[r2SCAN] hexagonal ZnS (zinc sulfide) [#186], +1.2% axial strain in the [11-20] direction: conduction-band effective mass = 0.19 m₀ [experiment: unstrained ZnS (phase not stated): electron mass = 0.28 m_e (300 K)]
[r2SCAN] monoclinic aluminum niobate, +0.8% axial strain in the [010] direction: a-axis length = 12.10 Å, lattice constant b = 3.794 Å, c-axis lattice parameter = 6.471 Å, D_calc = 4.317 g/cc, ⟨dNN⟩ = 1.859 Å, distance from aluminum to the closest atom in its first coordination shell = 1.837 Å [experiment: AlNbO4 (C2/m): a = 12.156, b = 3.735, c = 6.489 Å (X-ray powder diffraction, on the paper's own axes)]
[r2SCAN] cubic ZrCo5 [#216]: density of states N(E) averaged over approximately EF ± 0.2 eV = 1.112 states/eV per atom, spin polarization near the Fermi level = -62.35 %, shear modulus (VRH average) = 61.43 GPa, Hill Young's modulus EH = 165.2 GPa, elastic tensor component C11 = 221.7 GPa, elastic tensor component C12 = 155.2 GPa
[r2SCAN] orthorhombic NbNi2Al8 [#71], biaxially strained by +4.5% in the (100) plane, cell otherwise fixed (remark: doubtful: the average over energy may be far from the value at the Fermi level itself, and can even change the other way): density of states N(E) averaged over approximately EF ± 0.4 eV = 0.306 states/eV per atom
[TASK] Fe3CuN [Pm-3m]: net magnetic moment μ = 1.63 Bohr magnetons per atom
[LDA] tetragonal Mn2IrCo2PdGa2 [#115], at 4 gigapascals: net magnetic moment μ = 1.11 Bohr magnetons per atom
[PBEsol] SrNi2O3 [Cmmm]: cell volume per atom = 12.7 Å^3/atom
[MS-PBEl] monoclinic AlI2Br [#12]: calculated Eg^dir = 3.931 eV
[PBEsol] Pt16BiSb [C2/m]: density of states N(E) averaged over approximately EF ± 0.4 eV = 0.993 states/eV per atom, shear modulus (VRH average) = 51.52 GPa, Hill Young's modulus EH = 144.4 GPa, Voigt-Reuss-Hill Poisson ratio ν_VRH = 0.402, polycrystalline longitudinal elastic wave velocity vl = 3.940 km/s, isotropic aggregate VS = 1.597 km/s
[r²SCAN+D3(BJ)] NbW3Se6Te2 [P-6m2], +0.8% uniaxial strain along [1-100]: cell volume per atom = 22.0 Å^3/atom
[LDA] trigonal Sc2Ti3N4 [#164], -1% isotropic strain within the (0001) plane: density of states N(E) averaged over approximately EF ± 0.2 eV = 0.471 states/eV per atom
[HSE06+D3(BJ)] triclinic C34H30N4S2 [#2], at 2 gigapascals (remark: doubtful: the step to a band edge, which was taken from another method's bands, may not hold here): calculated Eg^dir = 1.026 eV
[r2SCAN] orthorhombic Ni3O4 [#65], +3% isotropic strain within the (001) plane: first-shell O bond distance (max.) = 2.055 Å, out-of-plane strain ε⊥ for the (001) orientation = -2.273 %
[r2SCAN] orthorhombic Li2RhO3 (lithium rhodate(IV)) [#71]: cell volume per atom = 8.7 Å^3/atom
[WC] Ni6CuCo [P4/mmm]: net magnetic moment μ = 0.67 Bohr magnetons per atom
[PBEsol] orthorhombic W3TaSi8 [#65]: density of states N(E) averaged over approximately EF ± 0.4 eV = 0.207 states/eV per atom